Task: estimate the GGA-PBEsol result for C14 Laves phase Fe2Nb (remark: doubtful).
Answer: magnetic moment 0.14 μ_B/atom

Q: What does GGA-PBEsol give for TiTaO4 [Cmc21]?
A: The magnetic moment is 0.17 μ_B/atom.

Task: estimate the r²SCAN result for HgCr2S4 [#227] ([001] axis strained uniaxially by +1.5%).
Answer: magnetic moment 0.86 μ_B/atom
In experiments on unstrained HgCr2S4 (spinel, Fd-3m), the saturation moment per atom is 0.764 μB.

Task: estimate the PBEsol+U result for CsLiCoF4 [#123].
Answer: magnetic moment 0.00 μ_B/atom

Q: What does vdW-DF-C09 give for Pd3Co2NiSi3 [#6]?
A: The magnetic moment is 0.07 μ_B/atom.

Q: What does PBE+D3(BJ) give for TiPS3 [#148] (+2% (0001) biaxial strain)?
A: The magnetic moment is 0.12 μ_B/atom.

Q: What does GGA-PBE give for La3Ni4Sn4 [#71]?
A: The magnetic moment is 0.00 μ_B/atom.

Task: estimate the GGA-PBEsol result for LiFeP2O7 [#4] (under biaxial strain of +3% in the (001) plane, other dimensions fixed).
Answer: magnetic moment 0.45 μ_B/atom

Task: estimate the WC result for Ti2CrN3 [#164] (under +6.75% shear between [1-100] and [0001]).
Answer: magnetic moment 0.39 μ_B/atom

Q: What does r²SCAN give for La2ScTiO6 [#6]?
A: The magnetic moment is 0.10 μ_B/atom.

Q: What does GGA-PBEsol give for FeB [#62]?
A: The magnetic moment is 0.55 μ_B/atom.
Experiment gives it a saturation moment per atom of 0.549 μB (powder, magnetometry).

Q: What does r2SCAN+rVV10 give for a two-dimensional structure of CeTe3 (in-plane strain: -1%, biaxial) (remark: doubtful)?
A: The magnetic moment is 0.20 μ_B/atom.

Q: What does GGA-PBEsol give for MgNi3O4 [#166] (-1.2% (11-20) biaxial strain)?
A: The magnetic moment is 0.00 μ_B/atom.

Task: estimate the HSE result for a sheet of VPBr (+2% biaxial strain in its plane) (remark: doubtful: a missing or small moment may come from starting with too little spin, or none).
Answer: magnetic moment 0.00 μ_B/atom

Q: What does GGA-PBE give for rock-salt GdN?
A: The magnetic moment is 3.50 μ_B/atom.
As measured, GdN (Fm-3m) has a saturation moment per atom of 3.3 μB (0 K).

Task: estimate the rev-vdW-DF2 result for half-Heusler TiNiSi (lattice fixed to that of VNiSi).
Answer: magnetic moment 0.00 μ_B/atom